Computed values

We ran Boltzmann equation in the hybrid HSE06, with Si's mass set to 72.6 on As₄BeSi₂Zn in I4̄2m (temperature: 300, mass of: Si, mass: 72.6) and found that its proportion of lattice thermal conductivity due to interband phonon tunnelling at room temperature (Boltzmann transport, HSE06, modified mass for one element) is 0.25 %, its HSE06-BTE ratio of four-phonon to total scattering for heat-conducting modes at room temperature, with the mass of one atomic species altered is 7.2 %, its Λ50% of κL accumulation (300 K, BTE, HSE06, one element's mass changed) is 396.3 nm, its lattice thermal conductivity along the a axis at room temperature from the Boltzmann transport equation using HSE06, with the mass of one element altered is 38.06 W/(m K), its lattice thermal conductivity along the b axis at room temperature from the Boltzmann transport equation in HSE06 with the atomic mass of one element changed is 38.06 W/(m K) and its HSE06 phonon thermal conductivity in the c direction at room temperature from the Boltzmann transport equation with the mass of one atomic species changed is 30.24 W/(m K).
When Ni₄ScSn in F4̄3m is calculated with DFT (r2SCAN), the volume per atom is 13.3 Å³/atom. Experiment gives it a volume of 13.67 Å³/atom (diffraction).
We ran r2SCAN+rVV10 on GeTi₂ in P6̄2m and found that its formation energy from the elements is -0.69 eV/atom.
When Cs₂I₂K₂O in I4/mmm is calculated with DFT (r2SCAN), the volume per atom is 40.5 Å³/atom.
We ran DFT (r2SCAN) on HP3-silicon disulfide and found that its bulk elastic modulus is 30 GPa.
We ran AMSET without the carriers' screening of phonons (r2SCAN's bands fitted to HSE06's, with spin-orbit coupling) on Sr3TaSb3O in Pnma and found that its μp at 600 K from AMSET is 7 cm²/Vs, its p-type PF_max (AMSET, 600 K) is 2.9 μW/(cm K²), its thermoelectric power from AMSET for 10¹⁹ holes/cm³ at 600 K is 378 uV/K, its peak p-type ZT at 600 K with an assumed lattice thermal conductivity is 0.16, its AMSET hole mobility along the second-best axis at 600 K is 7 cm²/Vs and its hole POP scattering rate at 600 K (undoped crystal) is 233.6 per ps.
When LiMoN₂ in R3m is calculated with DFT (r2SCAN), the mass per unit volume is 5.65 g/cm^3, the crystal binding energy relative to isolated atoms is 4.82 eV/atom and the DOS at the Fermi level is 0.59 per eV per atom.
When GaNb₃O₉ in Pmc2₁ is calculated with hybrid DFT (HSE06), the calculated Eg (direct) is 4.07 eV and the calculated Eg^SOC is 4.05 eV.
When NSiTi₂ in P6₃/mmc is calculated with r2SCAN, with independent particles, the 365 nm k value of the film is 2.73 and the refractive index n of the film at 365 nm is 2.29.
We ran DFT (r2SCAN) on Mg3MnRh4 in Pmmm and found that its bulk elastic modulus is 139 GPa.
We ran DFT (r2SCAN) on CrMn₃Se₆ in R3̄ and found that its mass per unit volume is 5.43 g/cm^3, its energy relative to competing phases is 43 meV per atom, its crystal binding energy relative to isolated atoms is 3.60 eV/atom and its DOS at the Fermi level is 0.36 per eV per atom.
We ran r2SCAN+rVV10 on Cs₅Ga₃Se₇ in C2/m and found that its bulk elastic modulus is 18 GPa.
When Ag2HgSe2 in C2/m is calculated with r2SCAN+rVV10, the formation energy from the elements is -0.15 eV/atom.
When O₇Ra₃Ru in P4/mbm is calculated with DFT (r2SCAN), the modulus of elasticity in shear is 30 GPa and the E-modulus is 79 GPa.
We ran r2SCAN+rVV10 on CuInLa in P6̄2m and found that its modulus of elasticity in shear is 32 GPa and its E-modulus is 83 GPa.
When BaCdGeTe₄ in Ama2 is calculated with r2SCAN+rVV10, the formation energy from the elements is -0.79 eV/atom.